Computed values

[PBEsol] AuCuSn2 (space group Imm2), (010) surface, 15.7 Å film: N(E) within ~0.2 eV of E_F = 0.493 states/eV per atom
[PBE] WAlN2 (space group P3m1), (11-20)-oriented surface, t_film = 4.5 Å: N(E) within ~0.2 eV of E_F = 0.241 states/eV per atom
[PBEsol] VPtSi (space group F-43m): N(E) within ~0.2 eV of E_F = 0.789 states/eV per atom, spin polarisation of the electronic states near the Fermi level = 94.42 %, largest local magnetic moment (spin contribution) = 1.003 μ_B
[PBE] Ni2MnFe (space group P4/mmm) (remark: doubtful): N(E) within ~0.2 eV of E_F = 0.756 states/eV per atom, mean Fermi velocity ⟨v_F⟩ = 3.437 10⁵ m/s, spin polarisation of the electronic states near the Fermi level = -41.64 %
[PBEsol] TiSSe (space group P3m1): N(E) within ~0.2 eV of E_F = 0.261 states/eV per atom, mean Fermi velocity ⟨v_F⟩ = 3.725 10⁵ m/s
[WC] Hf2CN (space group P-3m1): N(E) within ~0.2 eV of E_F = 0.286 states/eV per atom, mean Fermi velocity ⟨v_F⟩ = 5.546 10⁵ m/s
[PBEsol] Au3Cu (space group Pm-3m) (remark: doubtful): N(E) within ~0.2 eV of E_F = 0.319 states/eV per atom
[PBEsol] CoNiGeSi (space group Pmc21), (010)-oriented surface, t_film = 17.7 Å: N(E) within ~0.2 eV of E_F = 0.377 states/eV per atom
[LDA] MnAl (space group P4/mmm): N(E) within ~0.2 eV of E_F = 0.552 states/eV per atom, mean Fermi velocity ⟨v_F⟩ = 4.530 10⁵ m/s, spin polarisation of the electronic states near the Fermi level = -43.08 %, largest local magnetic moment (spin contribution) = 2.494 μ_B [experiment: MnAl (τ, P4/mmm): ordered moment 1.94 μB (for Mn)]
[vdW-DF-cx] Ru, (0001) film, about 8 Å thick, with Co for the outermost Ru: N(E) within ~0.2 eV of E_F = 1.360 states/eV per atom, spin polarisation of the electronic states near the Fermi level = -34.69 %, largest local magnetic moment (spin contribution) = 1.545 μ_B
[rev-vdW-DF2] MoReSe4 (space group Cm), sheet, 2 layers thick: N(E) within ~0.2 eV of E_F = 0.422 states/eV per atom
[rev-vdW-DF2] NbWS3Se (space group C2/m), sheet, 2 layers thick: N(E) within ~0.2 eV of E_F = 0.565 states/eV per atom
[PBEsol] Ti2CN (space group R-3m), (11-20) surface, 4.5 Å film: N(E) within ~0.2 eV of E_F = 0.403 states/eV per atom
[LDA] ordered Zr0.5Ti0.5N (space group R-3m), (11-20)-oriented surface, t_film = 6.2 Å (remark: doubtful): N(E) within ~0.2 eV of E_F = 0.525 states/eV per atom
[PBEsol] Ta2MoCo (space group Fm-3m), (110)-oriented surface, t_film = 6.6 Å: N(E) within ~0.2 eV of E_F = 1.003 states/eV per atom, spin polarisation of the electronic states near the Fermi level = -0.70 %, largest local magnetic moment (spin contribution) = 0.875 μ_B
[r²SCAN] MgPb (space group Pmma), (100)-oriented surface, t_film = 16.0 Å (remark: doubtful: the cells may differ in a second way, such as a distortion that only some of them made, so their differences needn't come from the stated change): N(E) within ~0.2 eV of E_F = 0.362 states/eV per atom
[PBE] Ti2Ag (space group I4/mmm): N(E) within ~0.2 eV of E_F = 0.688 states/eV per atom, mean Fermi velocity ⟨v_F⟩ = 3.391 10⁵ m/s
[optB86b-vdW] CaCo2Ge2 (space group I4/mmm), (101)-oriented surface, t_film = 11.1 Å: N(E) within ~0.2 eV of E_F = 0.697 states/eV per atom
[PBE+D3(BJ)] NaBi3 (space group P63/mmc): N(E) within ~0.2 eV of E_F = 0.470 states/eV per atom
[PBEsol] SrSnP (space group P4/nmm), (100)-oriented surface, t_film = 8.6 Å: N(E) within ~0.2 eV of E_F = 0.361 states/eV per atom
[PBE] PtCo2Si6 (space group Immm): N(E) within ~0.2 eV of E_F = 0.297 states/eV per atom
[RPBE] Zr2CoP (space group P21/m), (010)-oriented surface, t_film = 7.3 Å: N(E) within ~0.2 eV of E_F = 0.872 states/eV per atom
[PW91] HfTiGe2Si2 (space group C2), (100) surface, 8.7 Å film: N(E) within ~0.2 eV of E_F = 0.458 states/eV per atom
[r²SCAN] anti-CdI2-type Ti2O, (10-10)-oriented surface, t_film = 7.7 Å: N(E) within ~0.2 eV of E_F = 1.454 states/eV per atom
[rev-vdW-DF2] rock-salt InP (space group Fm-3m), (110) surface, 7.7 Å film: N(E) within ~0.2 eV of E_F = 0.345 states/eV per atom
[PBEsol] MnS (space group Fm-3m) (remark: not the ground state): N(E) within ~0.2 eV of E_F = 0.621 states/eV per atom, mean Fermi velocity ⟨v_F⟩ = 5.741 10⁵ m/s, spin polarisation of the electronic states near the Fermi level = -20.72 %, largest local magnetic moment (spin contribution) = 3.830 μ_B [experiment: ordered moment 4.54 μB (for Mn, at 4.2 K, by neutron diffraction)]
[LDA] CsCl-type FeAl: N(E) within ~0.2 eV of E_F = 1.117 states/eV per atom, mean Fermi velocity ⟨v_F⟩ = 3.092 10⁵ m/s, spin polarisation of the electronic states near the Fermi level = -70.43 %, largest local magnetic moment (spin contribution) = 0.712 μ_B [experiment: ordered moment 0 μB (for Fe)]
[revPBE] WAl5 (space group P6322), (10-10)-oriented surface, t_film = 8.4 Å: N(E) within ~0.2 eV of E_F = 0.476 states/eV per atom
[PBEsol] Hf2Ga (space group I4/mcm), (101)-oriented surface, t_film = 6.2 Å: N(E) within ~0.2 eV of E_F = 0.813 states/eV per atom
[LDA] CsCl-type RuSi (space group Pm-3m), (110) surface, 10.2 Å film: N(E) within ~0.2 eV of E_F = 0.385 states/eV per atom
[vdW-DF-C09] 1T-PtSe2 (space group P-3m1): N(E) within ~0.2 eV of E_F = 0.226 states/eV per atom, mean Fermi velocity ⟨v_F⟩ = 4.069 10⁵ m/s
[PBEsol] WMo2 (space group Fmmm), (010)-oriented surface, t_film = 6.7 Å: N(E) within ~0.2 eV of E_F = 0.901 states/eV per atom